Calculated properties

Sr2CrZrO6 in I4/m; HSE06; computed direct band gap: 2.15 eV; volumetric mass density: 5.56 g/cm3; decomposition energy ΔE_d (compound minus competing phases): 39 meV atom⁻¹
CsPrS2 in R-3m; HSE06 (remark: 4f levels left out); computed direct band gap: 3.42 eV
Cu2CdSiTe2S2 in C2; HSE06; computed direct band gap: 1.62 eV; bandgap calculated with spin–orbit coupling (SOC): 1.55 eV
Fe5(PO4)4 in P-1; HSE06; computed direct band gap: 0.90 eV
SrZn(SO3)2 in P21/c; r2SCAN; computed direct band gap: 5.59 eV
CdAsP in I212121; HSE06; computed direct band gap: 1.76 eV
BiScSe3 in P21/m; r2SCAN+rVV10; computed direct band gap: 1.44 eV
wurtzite InP; HSE06+D3; computed direct band gap: 1.67 eV; bandgap calculated with spin–orbit coupling (SOC): 1.63 eV; volumetric mass density: 4.89 g/cm3; decomposition energy ΔE_d (compound minus competing phases): 6 meV atom⁻¹; vs observed: InP (P63mc): band gap 1.42 eV (nanostructure, 300 K, photoluminescence); InP (zincblende, F-43m): density 4.8 g/cm³
CuHg2AlTe4 in Pmn21; HSE06; computed direct band gap: 0.96 eV; bandgap calculated with spin–orbit coupling (SOC): 0.72 eV
SrCu2SnSe4 in I-4; HSE06; computed direct band gap: 0.86 eV; bandgap calculated with spin–orbit coupling (SOC): 0.79 eV
pyrochlore Ca2Ta2O7; HSE06; computed direct band gap: 3.79 eV; bandgap calculated with spin–orbit coupling (SOC): 3.75 eV
KNaMg2Si4O10F2 in C2; HSE06; computed direct band gap: 7.33 eV
Ag2SnTeS2 in Imm2; HSE06; computed direct band gap: 0.94 eV
CaAl2Si2-type BaCd2As2 in P-3m1; HSE06; computed direct band gap: 0.92 eV; bandgap calculated with spin–orbit coupling (SOC): 0.81 eV; vs observed: band gap 0.73 eV (powder, photoluminescence)
HgInAlSe4 in I-4; HSE06; computed direct band gap: 1.86 eV
trirutile CrTa2O6 in P42/mnm; HSE06; computed direct band gap: 1.23 eV; bandgap calculated with spin–orbit coupling (SOC): 1.03 eV